Relaxed structures from a DFT study of Ru on Bi's site in SrBi2Ta2O9 (Cmc21)

They can include metastable forms and reference structures, such as a clean host or a free molecule. Learned potentials proposed many of the starting structures, and made any amorphous part.

A periodic cell (Bi35O162RuSr18Ta36, charge +4, atomic moments summing to 0.9 μB), relaxed in r2SCAN:
252
Lattice="12.5713 8.3291 0 12.5713 -8.3291 0 0 0 -16.6749" pbc="T T T"
Bi 7.688 -1.729 -16.608
O 4.792 0.575 -16.454
Bi 17.566 -1.194 -16.252
Bi 20.057 1.55 -16.31
Bi 17.549 4.314 -16.281
Bi 7.696 4.551 -16.299
Ru 4.971 2.208 -16.175
O 10.518 -2.695 -15.502
O 14.709 -2.707 -15.517
O 2.104 0.042 -15.511
O 23.059 0.085 -15.498
O 10.462 2.868 -15.519
O 14.739 2.854 -15.503
O 10.889 -5.494 -15.403
O 14.145 -5.488 -15.423
O 10.883 0.062 -15.379
O 14.303 0.056 -15.39
O 10.915 5.604 -15.394
O 14.253 5.592 -15.413
O 6.275 -2.57 -15.221
O 18.879 -2.667 -15.103
O 18.862 0.119 -15.096
O 6.277 2.79 -15.119
O 18.831 2.876 -15.077
O 3.91 2.004 -14.481
Ta 14.626 -6.916 -14.053
O 12.614 -1.607 -14.057
O 8.597 -0.997 -14.134
O 16.542 -1.012 -14.125
O 12.592 3.908 -14.064
O 8.648 4.594 -14.149
O 16.535 4.596 -14.119
O 12.641 -7.179 -14.049
Ta 10.45 -6.917 -14.002
Ta 10.426 -1.351 -14.006
Ta 14.671 -1.366 -13.992
Sr 12.589 1.385 -13.991
O 21.194 1.767 -14.044
Ta 10.499 4.182 -14.001
Ta 14.662 4.182 -14.007
Sr 12.593 6.955 -13.993
Sr 12.547 -4.117 -13.949
Bi 7.557 -4.361 -13.481
Bi 20.128 -1.511 -13.478
Bi 17.606 1.234 -13.498
Bi 4.941 -1.631 -13.421
Bi 17.575 -4.22 -13.271
Bi 7.687 1.221 -13.284
O 2.259 -0.03 -12.756
O 10.471 -2.845 -12.73
O 14.736 -2.847 -12.733
O 23.07 -0.063 -12.734
O 10.424 2.702 -12.75
O 14.707 2.717 -12.716
O 10.898 -5.594 -12.624
O 14.38 -5.595 -12.633
O 10.857 -0.047 -12.617
O 14.314 -0.031 -12.601
O 10.897 5.508 -12.612
O 14.294 5.525 -12.636
O 6.27 -0.09 -12.395
O 6.274 -2.906 -12.331
O 18.864 -2.8 -12.253
O 18.875 -0.068 -12.302
O 6.34 2.717 -12.287
O 18.854 2.68 -12.296
O 3.972 -1.786 -11.387
O 8.627 1.05 -11.37
O 8.623 -4.531 -11.338
O 16.568 -4.458 -11.303
O 12.617 -3.933 -11.324
O 21.215 -1.732 -11.316
O 16.556 1.046 -11.261
O 12.546 1.648 -11.319
O 12.637 7.213 -11.336
Sr 12.593 -6.924 -11.203
Ta 10.465 -4.172 -11.229
Ta 14.653 -4.158 -11.21
Ta 2.099 -1.37 -11.229
Sr 12.573 -1.391 -11.212
Ta 10.558 1.4 -11.209
Ta 14.721 1.38 -11.213
Sr 12.614 4.18 -11.2
Ta 10.489 6.936 -11.227
Bi 7.537 -1.274 -10.683
Bi 17.611 -1.219 -10.69
Bi 20.122 1.531 -10.72
Bi 17.604 4.283 -10.709
Bi 5.037 1.553 -10.643
Bi 7.594 4.344 -10.639
O 10.492 -2.702 -9.96
O 14.681 -2.681 -9.952
O 2.159 0.095 -9.96
O 23.083 0.082 -9.953
O 10.452 2.875 -9.962
O 14.672 2.864 -9.949
O 10.886 -5.491 -9.844
O 14.316 -5.489 -9.836
O 10.858 0.068 -9.834
O 14.262 0.069 -9.835
O 10.911 5.622 -9.844
O 14.321 5.626 -9.84
O 6.302 -2.708 -9.537
O 18.855 -2.679 -9.496
O 6.277 0.081 -9.548
O 18.891 0.084 -9.514
O 18.853 2.846 -9.528
O 6.333 2.87 -9.493
O 8.622 -1.037 -8.588
O 12.606 -7.163 -8.516
O 12.566 -1.623 -8.518
O 16.522 -1.001 -8.531
O 3.98 1.764 -8.547
O 21.208 1.762 -8.536
O 12.579 3.937 -8.523
O 16.543 4.526 -8.518
O 8.648 4.57 -8.549
Ta 10.485 -6.923 -8.446
Ta 14.685 -6.926 -8.431
Sr 12.579 -4.154 -8.41
Ta 10.484 -1.382 -8.438
Ta 14.671 -1.368 -8.436
Sr 12.59 1.402 -8.4
Ta 10.51 4.187 -8.437
Ta 14.688 4.182 -8.437
Sr 12.589 6.965 -8.417
Bi 17.59 1.224 -7.967
Bi 7.562 -4.353 -7.941
Bi 17.624 -4.336 -7.905
Bi 5.019 -1.578 -7.931
Bi 20.132 -1.549 -7.933
Bi 7.566 1.212 -7.916
O 10.445 -2.848 -7.164
O 14.678 -2.845 -7.163
O 2.137 -0.076 -7.174
O 23.043 -0.066 -7.164
O 10.473 2.705 -7.176
O 14.694 2.703 -7.165
O 10.88 -5.596 -7.059
O 14.299 -5.595 -7.052
O 10.869 -0.052 -7.063
O 14.27 -0.047 -7.053
O 10.878 5.513 -7.055
O 14.279 5.507 -7.06
O 6.291 -0.118 -6.758
O 18.87 -0.077 -6.753
O 18.836 2.681 -6.762
O 6.309 -2.875 -6.747
O 18.863 -2.855 -6.731
O 6.337 2.687 -6.717
O 8.616 -4.567 -5.765
O 3.96 -1.774 -5.762
O 8.633 0.989 -5.772
O 16.526 0.98 -5.758
O 16.532 -4.53 -5.712
Ta 10.464 -4.179 -5.665
Ta 14.679 -4.179 -5.655
O 12.559 -3.924 -5.72
O 21.198 -1.77 -5.722
Sr 12.585 -1.401 -5.651
Ta 10.484 1.375 -5.662
Ta 14.677 1.374 -5.657
O 12.579 1.627 -5.731
Ta 10.483 6.924 -5.662
Ta 14.672 6.927 -5.663
O 12.583 7.185 -5.739
Sr 12.571 -6.946 -5.648
Sr 12.585 4.153 -5.64
Bi 7.536 -1.224 -5.196
Bi 17.575 -1.209 -5.217
Bi 20.1 1.502 -5.239
Bi 7.576 4.329 -5.178
Bi 17.588 4.325 -5.212
Bi 5.044 1.541 -5.133
O 10.431 -2.707 -4.367
O 14.671 -2.706 -4.378
O 2.088 0.075 -4.387
O 23.047 0.07 -4.374
O 10.447 2.85 -4.396
O 14.705 2.849 -4.387
O 10.853 -5.508 -4.273
O 14.249 -5.509 -4.279
O 10.897 0.045 -4.28
O 14.278 0.041 -4.269
O 10.893 5.601 -4.283
O 14.285 5.6 -4.284
O 6.314 -2.739 -3.981
O 18.804 -2.724 -3.965
O 18.886 0.036 -3.99
O 6.285 0.066 -3.969
O 18.818 2.816 -4.021
O 6.301 2.899 -3.933
O 3.943 1.781 -3.051
O 16.542 -1.032 -2.993
O 21.172 1.744 -3.007
O 12.577 3.911 -2.97
O 8.636 4.572 -3.004
O 16.525 4.57 -2.96
O 12.549 -7.155 -2.9
Sr 12.548 -4.172 -2.919
O 12.573 -1.655 -2.921
Ta 10.526 -1.369 -2.881
Ta 14.697 -1.376 -2.882
O 8.656 -0.906 -2.913
Ta 2.112 1.4 -2.89
Sr 12.591 1.404 -2.861
Ta 23.029 1.392 -2.895
Ta 10.478 4.175 -2.891
Ta 14.668 4.179 -2.885
Sr 12.578 6.957 -2.892
Bi 7.525 -4.457 -2.549
Bi 17.644 -4.279 -2.537
Bi 20.096 -1.549 -2.467
Bi 5.006 -1.636 -2.424
Bi 17.592 1.165 -2.392
Bi 7.592 1.038 -2.287
O 14.784 -2.87 -1.608
O 10.425 -2.825 -1.581
O 2.117 -0.084 -1.619
O 22.983 -0.064 -1.588
O 10.467 2.706 -1.609
O 14.704 2.703 -1.608
O 10.8 -5.57 -1.482
O 14.299 -5.591 -1.501
O 14.291 -0.061 -1.496
O 10.916 -0.035 -1.496
O 10.871 5.508 -1.501
O 14.217 5.503 -1.518
O 18.895 -2.936 -1.259
O 6.326 -2.976 -1.243
O 6.436 -0.369 -1.18
O 18.889 -0.119 -1.186
O 18.861 2.634 -1.236
O 6.014 2.586 -1.048
O 3.915 -1.932 -0.286
O 12.59 -3.867 -0.23
O 8.65 0.946 -0.235
O 16.542 0.976 -0.211
O 12.603 1.622 -0.158
O 12.553 7.188 -0.192
Sr 12.544 -6.968 -0.132
O 8.551 -4.365 -0.088
Ta 10.4 -4.176 -0.101
Ta 14.489 -4.143 -0.116
O 21.213 -1.844 -0.129
Sr 12.56 -1.331 -0.059
Ta 10.468 1.377 -0.104
Ta 14.684 1.38 -0.106
Sr 12.574 4.138 -0.101
Ta 10.537 6.932 -0.107
Ta 14.69 6.91 -0.13
O 16.493 -4.719 -0.022

A periodic cell (Bi15O72RuSr8Ta16, charge +1, atomic moments summing to 1.9 μB), relaxed in r2SCAN with forces of up to 0.22 eV/Å left:
112
Lattice="0 0 -11.1166 0 11.1055 -5.5583 12.5713 -2.7764 0" pbc="T T T"
O 10.387 8.491 -15.565
O 1.659 8.388 -15.402
O 6.268 8.329 -15.103
O 12.496 3.943 -14.102
O 8.577 4.601 -14.127
O 3.895 7.322 -14.054
Ta 10.43 4.208 -13.997
Ta 2.039 6.979 -14.005
Sr 12.553 7.008 -13.988
Bi 7.513 6.737 -13.55
Bi 5.067 3.965 -13.504
Bi 4.922 9.492 -13.478
O 10.368 2.682 -12.783
O 10.471 8.214 -12.773
O 1.937 5.544 -12.664
O 1.715 2.798 -12.602
O 10.815 5.482 -12.572
O 1.636 8.322 -12.628
O 6.419 2.651 -12.456
O 6.268 5.459 -12.314
O 6.209 8.186 -12.315
O 3.98 4.026 -11.353
O 3.89 9.382 -11.409
O 8.588 6.633 -11.272
O 12.535 7.189 -11.29
Sr 12.532 -1.311 -11.185
O 8.406 1.277 -11.157
Ta 10.4 1.44 -11.2
O 12.388 1.599 -11.247
Ta 2.17 4.189 -11.217
Sr 12.551 4.159 -11.187
Ta 10.469 6.956 -11.211
Ta 2.032 9.735 -11.222
Ru 6.463 1.409 -10.979
Bi 7.6 -1.539 -10.709
Bi 7.695 4.464 -10.702
Bi 5.01 7.032 -10.739
O 10.385 2.975 -9.996
O 10.482 8.472 -9.993
O 2.091 0.065 -9.883
O 2.029 5.634 -9.895
O 10.671 0.129 -9.788
O 1.745 2.852 -9.837
O 10.856 5.663 -9.805
O 1.668 8.386 -9.838
O 6.371 0.031 -9.683
O 6.513 2.845 -9.595
O 6.283 5.651 -9.562
O 6.223 8.409 -9.542
O 12.503 -1.55 -8.56
O 8.55 -1.133 -8.459
O 12.507 3.944 -8.481
O 8.612 4.678 -8.535
O 3.911 7.404 -8.455
Ta 10.444 -1.366 -8.423
Ta 2.128 1.446 -8.442
Sr 12.538 1.4 -8.44
Ta 10.473 4.204 -8.42
Ta 2.07 6.999 -8.416
Sr 12.549 7.01 -8.404
O 3.935 1.797 -8.262
Bi 5.064 3.81 -8.106
Bi 7.532 6.74 -7.942
Bi 5 9.536 -7.916
Bi 7.657 1.108 -7.836
O 10.351 2.675 -7.225
O 10.365 8.224 -7.234
O 1.999 -0.01 -7.128
O 1.607 2.781 -7.06
O 2.062 5.54 -7.118
O 1.618 8.333 -7.059
O 10.807 -0.057 -7.024
O 10.835 5.505 -7.006
O 6.23 -0.137 -6.795
O 6.345 2.659 -6.79
O 6.22 5.48 -6.755
O 6.283 8.272 -6.699
O 3.917 3.767 -5.803
O 3.898 9.311 -5.803
O 8.585 0.978 -5.735
O 12.497 1.675 -5.736
Ta 2.09 4.157 -5.679
O 8.568 6.639 -5.722
Ta 10.451 6.964 -5.653
O 12.521 7.256 -5.724
Ta 2.077 9.755 -5.656
Sr 12.548 -1.371 -5.645
Ta 10.475 1.409 -5.644
Sr 12.551 4.189 -5.626
Bi 4.998 1.565 -5.271
Bi 7.49 -1.363 -5.245
Bi 7.519 4.352 -5.21
Bi 4.984 7.024 -5.223
O 10.363 2.922 -4.439
O 2.019 0.074 -4.336
O 1.644 2.835 -4.282
O 2.082 5.604 -4.34
O 10.843 0.123 -4.23
O 10.831 5.671 -4.248
O 6.251 0.062 -4.077
O 6.316 2.813 -4.049
O 6.207 5.6 -3.978
O 8.576 -1.018 -3.136
O 3.924 1.772 -3.04
O 12.497 -1.539 -2.863
Ta 10.444 -1.363 -2.881
Ta 2.099 1.446 -2.876
Bi 7.641 1.129 -2.795
Sr 12.543 1.416 -2.826
O 2.075 -0.017 -1.577
O 10.621 -0.054 -1.434
O 6.516 -0.077 -1.277

A periodic cell (Bi15O72RuSr8Ta16, charge +3), relaxed in r2SCAN with forces of up to 0.18 eV/Å left:
112
Lattice="0 0 -11.1166 0 11.1055 -5.5583 12.5713 -2.7764 0" pbc="T T T"
Bi 7.724 9.361 -16.567
O 10.529 8.412 -15.501
O 1.69 8.354 -15.405
O 6.281 8.527 -15.196
O 3.959 7.374 -14.095
Ta 10.477 4.172 -13.97
O 8.627 4.562 -14.025
O 0.02 6.685 -14.033
Ta 2.088 6.96 -13.992
Sr 0.003 9.739 -14.005
Bi 5.02 4.002 -13.567
Bi 7.571 6.726 -13.48
Bi 4.959 9.452 -13.412
O 10.447 2.682 -12.724
O 2.211 5.469 -12.716
O 10.408 8.256 -12.737
O 1.722 2.736 -12.63
O 10.895 5.508 -12.615
O 1.702 8.297 -12.625
O 6.301 5.391 -12.314
O 6.277 8.174 -12.3
O 6.071 2.613 -12.171
O 8.611 0.95 -11.302
O 0.029 4.45 -11.325
O 8.633 6.467 -11.308
O 3.965 9.3 -11.347
O 0.008 9.983 -11.316
Sr 12.56 -1.439 -11.219
Ta 10.421 1.349 -11.217
O 3.928 3.628 -11.163
Ta 1.948 4.173 -11.218
Sr 12.567 4.196 -11.198
Ta 10.501 6.95 -11.235
Ta 2.104 9.721 -11.232
O 4.726 0.555 -10.91
Bi 7.663 4.398 -10.765
Bi 5.027 7.063 -10.697
Ru 4.938 2.16 -10.606
O 10.466 2.841 -9.964
O 2.087 0.028 -9.927
O 1.588 2.812 -9.869
O 2.124 5.612 -9.942
O 1.72 8.375 -9.851
O 10.434 8.405 -9.948
O 10.925 0.048 -9.845
O 10.884 5.613 -9.844
O 6.265 2.829 -9.54
O 6.303 5.59 -9.547
O 6.312 8.37 -9.512
O 3.918 1.974 -8.828
O 8.597 -0.992 -8.632
O 8.623 4.525 -8.603
Ta 10.418 -1.353 -8.461
Ta 2.066 1.411 -8.481
O 12.558 3.923 -8.515
Ta 10.494 4.168 -8.46
O 3.964 7.306 -8.515
O 0.052 1.152 -8.448
Sr 12.564 1.396 -8.402
Ta 2.102 6.964 -8.436
Sr 0.006 9.726 -8.428
Bi 7.589 6.675 -8.003
Bi 5.003 9.486 -7.919
Bi 5.024 4.035 -7.772
Bi 7.676 1.23 -7.723
O 2.229 -0.047 -7.174
O 10.433 2.693 -7.187
O 2.118 5.482 -7.162
O 10.471 8.277 -7.163
O 10.84 -0.048 -7.07
O 1.786 2.741 -7.066
O 10.801 5.504 -7.053
O 1.661 8.275 -7.079
O 6.299 -0.124 -6.812
O 6.32 8.125 -6.77
O 6.36 2.696 -6.679
O 6.337 5.445 -6.717
O 8.622 1.042 -5.795
O 12.564 1.627 -5.76
O 3.907 9.159 -5.832
Sr 0.019 1.398 -5.678
Ta 10.536 1.396 -5.653
O 3.993 3.838 -5.725
Ta 2.12 4.159 -5.656
O 8.594 6.761 -5.698
Ta 10.493 6.917 -5.653
O 12.568 7.145 -5.749
Ta 2.1 9.691 -5.67
Sr 0.002 6.949 -5.643
Bi 7.526 -1.265 -5.116
Bi 5.035 1.527 -5.082
Bi 7.551 4.334 -5.094
Bi 4.974 7.098 -5.147
O 2.119 0.066 -4.389
O 10.472 2.852 -4.384
O 2.111 5.62 -4.376
O 10.875 0.052 -4.296
O 1.7 2.823 -4.298
O 10.852 5.585 -4.277
O 6.272 0.075 -3.964
O 6.291 2.908 -3.914
O 6.258 5.649 -3.924
O 8.646 -0.941 -2.971
O 0.003 1.158 -2.971
O 3.952 1.773 -3.036
Ta 10.509 -1.374 -2.884
Ta 2.104 1.396 -2.883
Sr 0.005 4.171 -2.884
Bi 7.535 1.08 -2.235
O 2.108 -0.082 -1.612
O 10.903 -0.036 -1.499
O 6.454 -0.394 -1.168

A periodic cell (Bi35O162RuSr18Ta36, charge +3), relaxed in r2SCAN with forces of up to 0.11 eV/Å left:
252
Lattice="12.5713 8.3291 0 12.5713 -8.3291 0 0 0 -16.6749" pbc="T T T"
Bi 7.699 -1.735 -16.61
O 4.643 0.601 -16.522
Bi 17.582 -1.212 -16.27
Bi 20.072 1.546 -16.301
Bi 17.55 4.308 -16.285
Bi 7.662 4.498 -16.316
Ru 4.94 2.185 -16.183
O 10.522 -2.699 -15.506
O 14.704 -2.711 -15.516
O 2.094 0.032 -15.5
O 23.05 0.076 -15.503
O 14.742 2.846 -15.505
O 10.468 2.86 -15.518
O 10.889 -5.499 -15.406
O 14.156 -5.503 -15.426
O 10.89 0.055 -15.383
O 14.301 0.05 -15.391
O 10.911 5.598 -15.391
O 14.252 5.582 -15.413
O 6.277 -2.575 -15.227
O 18.883 -2.671 -15.104
O 18.867 0.109 -15.103
O 6.246 2.843 -15.118
O 18.837 2.869 -15.08
O 3.919 1.98 -14.385
O 12.62 -7.182 -14.054
O 12.613 -1.616 -14.054
O 8.6 -1.005 -14.148
O 16.541 -1.016 -14.12
O 21.204 1.77 -14.052
O 12.598 3.901 -14.065
O 8.644 4.576 -14.128
O 16.535 4.591 -14.121
Ta 10.47 -6.927 -14.004
Ta 14.654 -6.914 -14.05
Sr 12.553 -4.131 -13.956
Ta 10.428 -1.358 -14.009
Ta 14.675 -1.372 -13.995
Sr 12.589 1.38 -13.993
Ta 10.492 4.178 -14.005
Ta 14.66 4.175 -14.009
Sr 12.596 6.956 -13.997
Bi 7.57 -4.379 -13.483
Bi 20.133 -1.535 -13.489
Bi 17.607 1.216 -13.508
Bi 4.946 -1.643 -13.429
Bi 17.576 -4.254 -13.324
Bi 7.67 1.233 -13.298
O 10.436 2.696 -12.752
O 10.464 -2.852 -12.735
O 14.732 -2.853 -12.732
O 23.063 -0.072 -12.734
O 2.238 -0.036 -12.748
O 14.708 2.709 -12.719
O 10.895 -5.6 -12.622
O 14.345 -5.601 -12.631
O 10.856 -0.056 -12.618
O 14.31 -0.038 -12.603
O 10.9 5.501 -12.614
O 14.295 5.518 -12.636
O 6.27 -0.095 -12.407
O 6.278 -2.913 -12.333
O 18.868 -2.819 -12.264
O 18.876 -0.083 -12.31
O 6.349 2.719 -12.281
O 18.857 2.666 -12.301
O 3.971 -1.791 -11.391
O 8.626 1.055 -11.387
O 8.625 -4.545 -11.343
O 16.559 -4.499 -11.315
O 12.606 -3.933 -11.32
O 21.216 -1.743 -11.314
O 16.556 1.036 -11.272
O 12.548 1.641 -11.318
O 12.632 7.204 -11.33
Sr 12.594 -6.933 -11.211
Ta 10.471 -4.177 -11.232
Ta 14.661 -4.17 -11.218
Ta 2.099 -1.376 -11.234
Sr 12.573 -1.399 -11.215
Ta 10.556 1.394 -11.216
Ta 14.722 1.373 -11.216
Sr 12.612 4.173 -11.204
Ta 10.488 6.928 -11.229
Bi 7.534 -1.277 -10.694
Bi 17.617 -1.233 -10.705
Bi 20.12 1.523 -10.722
Bi 5.034 1.555 -10.657
Bi 7.582 4.334 -10.666
Bi 17.608 4.276 -10.711
O 10.484 -2.706 -9.963
O 14.684 -2.693 -9.955
O 2.16 0.084 -9.959
O 23.079 0.076 -9.956
O 10.452 2.867 -9.964
O 14.675 2.855 -9.952
O 10.884 -5.499 -9.844
O 14.307 -5.498 -9.839
O 10.853 0.063 -9.839
O 14.264 0.061 -9.839
O 10.909 5.613 -9.844
O 14.319 5.618 -9.844
O 6.278 0.075 -9.556
O 6.304 -2.713 -9.543
O 18.852 -2.691 -9.507
O 18.889 0.074 -9.523
O 18.855 2.84 -9.532
O 6.329 2.862 -9.501
O 8.621 -1.043 -8.595
O 3.976 1.761 -8.555
O 12.605 -7.175 -8.521
O 12.565 -1.628 -8.526
O 16.522 -1.01 -8.537
O 21.208 1.752 -8.536
O 12.581 3.928 -8.528
O 16.542 4.52 -8.53
O 8.646 4.563 -8.546
Ta 10.486 -6.93 -8.448
Sr 12.582 -4.158 -8.418
Ta 10.482 -1.388 -8.443
Ta 14.672 -1.376 -8.442
Ta 2.112 1.397 -8.436
Sr 12.588 1.395 -8.405
Ta 10.503 4.18 -8.441
Ta 14.686 4.175 -8.441
Sr 12.59 6.956 -8.421
Bi 17.595 1.209 -7.963
Bi 7.561 -4.357 -7.94
Bi 17.623 -4.339 -7.913
Bi 5.028 -1.582 -7.929
Bi 20.133 -1.563 -7.938
Bi 7.559 1.206 -7.922
O 10.448 -2.856 -7.17
O 14.674 -2.851 -7.168
O 2.138 -0.08 -7.174
O 23.052 -0.073 -7.168
O 10.473 2.697 -7.181
O 14.693 2.697 -7.171
O 10.885 -5.604 -7.063
O 14.294 -5.602 -7.057
O 10.867 -0.059 -7.066
O 14.27 -0.054 -7.058
O 10.885 5.504 -7.058
O 14.281 5.501 -7.063
O 6.309 -2.887 -6.752
O 6.29 -0.119 -6.758
O 18.875 -0.088 -6.753
O 18.841 2.668 -6.764
O 18.861 -2.866 -6.737
O 6.333 2.68 -6.725
O 8.622 -4.573 -5.771
O 3.961 -1.782 -5.767
O 8.634 0.986 -5.775
O 16.527 0.984 -5.771
Sr 12.574 -6.954 -5.65
O 16.53 -4.538 -5.738
Ta 10.469 -4.185 -5.667
Ta 14.68 -4.184 -5.66
O 12.564 -3.93 -5.728
O 21.203 -1.767 -5.746
Sr 12.586 -1.406 -5.654
Ta 10.486 1.371 -5.664
Ta 14.681 1.369 -5.662
O 12.577 1.624 -5.74
Ta 10.485 6.918 -5.667
Ta 14.674 6.921 -5.665
O 12.587 7.179 -5.742
Sr 12.586 4.147 -5.643
Bi 7.547 -1.209 -5.165
Bi 17.59 -1.232 -5.2
Bi 20.1 1.495 -5.24
Bi 7.562 4.32 -5.164
Bi 17.597 4.327 -5.203
Bi 5.043 1.536 -5.139
O 10.44 -2.71 -4.376
O 14.68 -2.711 -4.384
O 2.096 0.068 -4.389
O 23.05 0.066 -4.381
O 10.447 2.846 -4.4
O 14.702 2.844 -4.391
O 10.86 -5.512 -4.274
O 14.257 -5.515 -4.283
O 10.902 0.041 -4.285
O 14.281 0.038 -4.276
O 10.888 5.596 -4.284
O 14.285 5.594 -4.286
O 6.316 -2.733 -3.975
O 18.83 -2.704 -3.974
O 18.885 0.046 -3.989
O 6.275 0.071 -3.96
O 18.83 2.819 -4.022
O 6.285 2.9 -3.943
O 16.54 -1.025 -2.998
O 21.18 1.741 -3.006
O 3.944 1.769 -3.04
O 12.576 3.903 -2.975
O 8.635 4.556 -2.993
O 16.525 4.562 -2.965
O 12.555 -7.165 -2.912
Sr 12.557 -4.174 -2.912
O 12.582 -1.657 -2.933
Ta 10.516 -1.372 -2.885
Ta 14.693 -1.383 -2.886
O 8.659 -0.924 -2.939
Ta 2.109 1.391 -2.889
Sr 12.594 1.396 -2.864
Ta 23.034 1.385 -2.896
Ta 10.481 4.167 -2.891
Ta 14.672 4.174 -2.886
Sr 12.577 6.947 -2.887
Bi 7.54 -4.465 -2.538
Bi 17.598 -4.328 -2.488
Bi 20.103 -1.57 -2.454
Bi 5.02 -1.625 -2.411
Bi 17.597 1.162 -2.394
Bi 7.558 1.084 -2.244
O 14.776 -2.873 -1.608
O 10.44 -2.832 -1.589
O 2.11 -0.094 -1.619
O 22.994 -0.074 -1.594
O 10.471 2.697 -1.611
O 14.705 2.697 -1.611
O 10.812 -5.581 -1.486
O 14.303 -5.599 -1.504
O 14.292 -0.066 -1.498
O 10.915 -0.044 -1.497
O 10.874 5.5 -1.503
O 14.216 5.494 -1.519
O 6.328 -2.987 -1.239
O 18.882 -2.928 -1.245
O 6.451 -0.385 -1.174
O 18.887 -0.126 -1.189
O 18.873 2.624 -1.238
O 6.056 2.607 -1.074
O 3.907 -1.948 -0.282
O 12.6 -3.884 -0.225
O 8.651 0.952 -0.224
O 16.542 0.974 -0.215
O 12.603 1.619 -0.163
O 12.557 7.176 -0.189
Sr 12.551 -6.976 -0.122
O 16.508 -4.665 -0.056
O 8.568 -4.378 -0.101
Ta 10.422 -4.183 -0.105
Ta 14.527 -4.156 -0.111
O 21.211 -1.848 -0.138
Sr 12.567 -1.35 -0.065
Ta 10.475 1.37 -0.104
Ta 14.688 1.372 -0.109
Sr 12.573 4.135 -0.1
Ta 10.517 6.921 -0.108
Ta 14.68 6.904 -0.127

A periodic cell (Bi15O72RuSr8Ta16, charge +3), relaxed in r2SCAN with forces of up to 0.19 eV/Å left:
112
Lattice="0 0 -11.1166 0 11.1055 -5.5583 12.5713 -2.7764 0" pbc="T T T"
O 10.466 8.405 -15.468
O 1.699 8.355 -15.411
O 6.3 8.426 -15.086
O 12.535 3.969 -14.107
O 8.604 4.515 -14.112
Ta 10.478 4.157 -13.984
Sr 12.509 6.869 -14.012
Ta 2.066 6.97 -13.991
O 3.946 7.298 -14.048
Bi 5.027 4.038 -13.451
Bi 7.556 6.782 -13.508
Bi 4.933 9.471 -13.415
O 10.503 2.703 -12.695
O 1.955 5.524 -12.7
O 10.418 8.254 -12.722
O 1.763 2.75 -12.597
O 10.843 5.502 -12.606
O 1.676 8.318 -12.639
O 6.371 2.623 -12.316
O 6.322 5.45 -12.304
O 6.267 8.188 -12.296
O 3.979 4.123 -11.441
O 0.032 10.016 -11.357
Sr 12.545 -1.372 -11.285
O 8.606 1.044 -11.307
O 3.937 9.259 -11.343
Ta 10.44 1.366 -11.192
Ta 2.137 4.176 -11.214
O 0.01 4.326 -11.19
O 8.62 6.563 -11.246
Sr 0.003 6.892 -11.207
Ta 10.474 6.936 -11.216
Ta 2.074 9.722 -11.217
O 4.086 1.382 -10.959
Ru 5.723 1.391 -10.963
Bi 7.566 -1.388 -10.784
Bi 7.618 4.386 -10.713
Bi 5.01 7.023 -10.741
O 2.066 0.028 -9.888
O 10.457 2.846 -9.916
O 2.106 5.641 -9.912
O 10.499 8.402 -9.926
O 10.841 0 -9.806
O 1.89 2.791 -9.787
O 10.912 5.604 -9.845
O 1.688 8.393 -9.845
O 6.353 0.14 -9.682
O 6.383 2.654 -9.71
O 6.259 5.569 -9.495
O 6.266 8.367 -9.539
O 8.502 -1.081 -8.513
O 12.569 3.934 -8.49
O 8.62 4.585 -8.548
O 3.937 7.403 -8.48
Ta 10.318 -1.371 -8.43
O 0.01 1.117 -8.422
Ta 1.831 1.339 -8.45
Sr 12.557 1.431 -8.442
Ta 10.475 4.197 -8.44
Ta 2.053 6.97 -8.431
Sr 12.562 6.989 -8.415
Bi 7.56 6.784 -7.961
Bi 4.927 9.406 -7.98
Bi 7.539 1.239 -7.894
Bi 5.028 4.148 -7.808
O 2.322 -0.026 -7.174
O 10.458 2.719 -7.155
O 2.126 5.499 -7.162
O 10.451 8.287 -7.151
O 10.837 -0.064 -7.069
O 1.837 2.708 -7.076
O 10.853 5.529 -7.057
O 1.649 8.3 -7.058
O 6.236 -0.105 -6.783
O 6.261 2.695 -6.835
O 6.223 5.543 -6.743
O 6.323 8.309 -6.741
O 3.993 3.9 -5.781
O 0.025 4.362 -5.775
O 8.591 6.617 -5.772
O 3.923 9.279 -5.803
O 8.601 1.016 -5.748
Ta 10.454 1.376 -5.671
Ta 10.465 6.938 -5.66
O 12.549 7.194 -5.708
Ta 2.087 9.7 -5.67
Sr 12.554 -1.352 -5.574
Ta 2.096 4.173 -5.649
Sr 12.545 4.151 -5.646
Bi 7.488 -1.268 -5.195
Bi 5.03 1.575 -5.09
Bi 7.595 4.374 -5.082
Bi 4.999 7.122 -5.125
O 2.117 0.076 -4.374
O 10.458 2.822 -4.372
O 2.1 5.614 -4.359
O 10.857 0.055 -4.279
O 1.738 2.827 -4.282
O 10.805 5.589 -4.288
O 6.277 0.076 -3.969
O 6.381 2.836 -3.964
O 6.279 5.666 -3.947
O 8.593 -0.995 -2.977
O 3.976 1.783 -3.014
Ta 10.46 -1.357 -2.881
O 0.007 1.204 -2.919
Ta 2.127 1.414 -2.863
Sr 0.004 4.174 -2.84
Bi 7.649 1.197 -2.576
O 2.095 -0.072 -1.603
O 10.836 -0.03 -1.496
O 6.326 0.053 -1.117
